We ran r2SCAN+U on tetragonal PbCu₂O₄ (I4₁/a) and found that its mean atomic volume is 10.9 A^3/atom. We ran HSE06+D3 on zinc blende CuH and found that its mean atomic volume is 7.6 A^3/atom. When CuH (P63mc) is measured, the volume is 8.36 Å³/atom (diffraction). When orthorhombic ordered PbTe₀.₅S₀.₅ (Pmn2₁) is calculated with DFT-r2SCAN, the mean atomic volume is 31.6 A^3/atom. When triclinic Lu₂Hg₉Ge₄F₂₄ (P-1) is calculated with r2SCAN+D4, the mean atomic volume is 15.9 A^3/atom. When Ba4SrO4 (I4mm) is calculated with DFT-r2SCAN, the mean atomic volume is 23.3 A^3/atom. When orthorhombic Li₄Nd₃Ge₄ (Immm) is calculated with DFT-r2SCAN, the mean atomic volume is 20.3 A^3/atom. Experiment gives it a volume of 19.98 Å³/atom (200 K, diffraction). When cubic KNiH₃ (Pm-3m) is calculated with DFT-r2SCAN, the mean atomic volume is 9.8 A^3/atom. We ran DFT-r2SCAN on tetragonal Mn₃Al (I4/mmm) and found that its mean atomic volume is 13.4 A^3/atom. When ZrO (C2/m) is calculated with DFT-r2SCAN, the mean atomic volume is 13.7 A^3/atom. Measurements on ZrO (Fm-3m) find a volume of 12.33 Å³/atom (diffraction). When a-type KCuF₃ (I4/mcm) is calculated with DFT-HSE06, the mean atomic volume is 13.8 A^3/atom. In the lab, it shows a volume of 13.49 Å³/atom (diffraction). We ran DFT-PBEsol on ZrNbGe (I4/mmm) and found that its mean atomic volume is 18.1 A^3/atom. We ran DFT-r2SCAN on tetragonal SiO₂ (I-42d) and found that its mean atomic volume is 14.9 A^3/atom. As measured, SiO2 (P3221) has a volume of 12.55 Å³/atom (diffraction). When monoclinic CuHg₃O₄ (C2/c) is calculated with r2SCAN+U, the mean atomic volume is 15.5 A^3/atom. When trigonal In₅O₂ (P-3m1) is calculated with DFT-r2SCAN, the mean atomic volume is 20.5 A^3/atom. When rhombohedral MgGa(BO₃)(CO₃) (R3) is calculated with r2SCAN+rVV10, the mean atomic volume is 8.9 A^3/atom. We ran DFT-r2SCAN on Sc2VMoC4 (R-3m) and found that its mean atomic volume is 10.9 A^3/atom. We ran DFT-r2SCAN on monoclinic BaGa₄O₇ (C2/c) and found that its mean atomic volume is 15.0 A^3/atom. When orthorhombic Sr₃Ti₃O₈ (Pmma) is calculated with DFT-r2SCAN, the mean atomic volume is 12.9 A^3/atom. When rhombohedral Na₃Li₃Lu₄O₉ (R3m) is calculated with DFT-HSE06, the mean atomic volume is 12.5 A^3/atom. When monoclinic Cu₂Ti₅Nb₄O₂₁ (C2) is calculated with DFT-HSE06, the mean atomic volume is 12.6 A^3/atom. We ran DFT-r2SCAN on Te8S (C2) and found that its mean atomic volume is 35.3 A^3/atom. When H-phase Ti₂CS is calculated with DFT-r2SCAN, the mean atomic volume is 12.5 A^3/atom. Experimentally, it has a volume of 12.49 Å³/atom (diffraction). When Th3Ni4In13 (Pm-3n) is calculated with DFT-r2SCAN, the mean atomic volume is 22.1 A^3/atom. When tetragonal MgBe₃Se₄ (I-42m) is calculated with DFT-r2SCAN, the mean atomic volume is 19.3 A^3/atom.